Computed values

## FrSnTe3 (space group No. 2)
PBEsol results
remark: doubtful: it relaxed to a cell whose proportions differ from the given one's by over 8%
ΔE_f: -0.43 eV atom⁻¹

## Zr4ZnGa (101) surface (space group No. 124), t_film = 8.2 Å
r²SCAN results
density of states within about 0.2 eV of the Fermi energy: 1.092 states/eV per atom

## Fe2AlGe (space group No. 221), lead at the germanium position (PbGe) (site 1 of 2), substitution level 1/8
AM05 results
remark: doubtful: it includes the strain energy of another functional's geometry
ΔE_sub: 3.61 eV

## HfTiTaPd (110) surface (space group No. 99), t_film = 9.1 Å
LDA results
WF: 3.88 eV

## D023 MgAg3 (space group I4/mmm), (100) surface, 8.1 Å film
PBEsol results
surface energy per unit area: 1.13 J/m2

## Fe2IrRh6 (space group C2/m), (001) surface, 12.9 Å film
r²SCAN results
net magnetic moment μ: 0.95 μB per atom

## InBiS (space group No. 12), ultrathin sheet, number of layers: 3
optB88-vdW results
CBM depth below vacuum: 4.14 eV

## GdPd2In (110) surface (space group No. 225), t_film = 7.1 Å
PET-OMat-S (machine-learned potential) results
surface energy per unit area: 0.85 J/m2

## GaPSe3Te (space group No. 1)
DD-r²SCANH results
calculated widest gap in the density of states around E_F: 1.909 eV
calculated occupied-unoccupied gap: 1.909 eV

## gadolinium molybdate (space group No. 113)
PBEsol results
lattice constant a: 7.411 Å
c: 10.64 Å
measured: a = 7.393, c = 10.67 Å (HT-form, tetragonal)

## Ca5H5BrCl9 (space group No. 1), middle pair
HSE06 results
calculated widest gap in the density of states around E_F: 7.030 eV
calculated occupied-unoccupied gap: 7.030 eV

## RuCu, (11-20) surface slab, roughly 8 Å in thickness, outermost Ru sites occupied by Mn
PBEsol results
net magnetic moment μ: 0.61 μB per atom

## Pd3CuIn2 (101) surface (space group No. 123), t_film = 9.2 Å
rev-vdW-DF2 results
density of states within about 0.2 eV of the Fermi energy: 0.433 states/eV per atom

## Sn4S7Te (space group No. 6), neutral sulfur-on-tin antisite (SSn) (site 1 of 4), 24 atoms per supercell, pure elements as reference
r²SCAN+SOC results
remark: doubtful: it includes the strain energy of another functional's geometry
E_form: 2.73 eV

## Hg3ZnS4 (space group No. 8)
HSE06 results
calculated E_g (direct): 0.883 eV
hole effective mass m_h* harmonically averaged over directions: 0.229 m_0

## In2Al3P2As3 (100) surface (space group No. 44), t_film = 4.1 Å
r²SCAN results
CBM depth below vacuum: 3.54 eV

## lithium niobate-type magnesium titanate (11-20) surface, t_film = 7.6 Å
LDA results
remark: doubtful: it includes the strain energy of another functional's geometry
surface energy per unit area: 1.64 J/m2

## Pd9Sn2Bi (space group No. 123), neutral tin-on-palladium antisite (SnPd) (site 3 of 4), 24 atoms per supercell, pure elements as reference
PBEsol results
E_form: 1.76 eV

## Ti2Bi (100) surface (space group No. 139), t_film = 4.1 Å
LDA results
remark: doubtful: it includes the strain energy of another functional's geometry
surface energy per unit area: 1.50 J/m2

## Ni3Si4 (space group No. 2), neutral nickel vacancy defect (VNi) (8-fold site), supercell size: 35 atoms
r²SCAN results
average outward relaxation of the first-neighbor shell around the defect: -0.050 Å
maximum atomic displacement in the host lattice: 0.190 Å

## Sc8RuCu2 (110) surface (space group No. 12), t_film = 8.9 Å
r²SCAN results
mean NN distance: 2.583 Å
extent of the slab's atomic coordinates along the surface normal: 8.463 Å
smallest interatomic separation: 2.394 Å

## Ta5Co (space group No. 10)
TM results
net magnetic moment μ: 0.13 μB per atom

## YRu2Ge2 (space group I4/mmm), As substituting for Ge, 1 in 10
HSE06 results
remark: doubtful: it includes the strain energy of another functional's geometry
ΔE_sub: -0.62 eV

## Ta2WCo9 (space group P4/mmm)
GAM results
density of states within about 0.4 eV of the Fermi energy: 1.084 states/eV per atom

## La3AgO6 (space group No. 10)
r²SCAN results
hole effective mass m_h* harmonically averaged over directions: 2.360 m_0

## Al4P3As (space group No. 156)
PBEsol results
electron effective mass m*: 0.33 m_0

## La4Te3S (space group No. 166), yttrium at the lanthanum position (YLa) (next to 6 Te), substitution level 1/16
r²SCAN results
lattice constant a: 4.433 Å
c: 44.61 Å
doped-site bond distance d_avg, averaged over the 6 nearest neighbours: 3.122 Å
per-atom volume change ΔV/V_0: -0.918 %

## magnesium chromite (space group No. 141)
optB88-vdW results
calculated widest gap in the density of states around E_F: 1.579 eV
calculated occupied-unoccupied gap: 1.579 eV
measured: MgCr2O4 (Fd-3m): band gap 3.1 eV (nanostructure)

## NbPt12Al3 (space group No. 123), silicon at the aluminum position (SiAl) (site 2 of 2), substitution level 1/6
r²SCAN+SOC results
remark: doubtful: it includes the strain energy of another functional's geometry
ΔE_sub: 1.46 eV

## NbCrS5 (space group No. 11)
HSE06 results
remark: doubtful: it includes the strain energy of another functional's geometry
ΔE_f: -0.86 eV atom⁻¹

## Cs2ReFBr5 (100) surface (space group No. 107), t_film = 7.5 Å
HSE06 results
remark: not the ground state
CBM depth below vacuum: 3.74 eV

## ScNi2Al (space group Fm-3m), (110) surface, 8.5 Å film
optB86b-vdW results
WF: 4.01 eV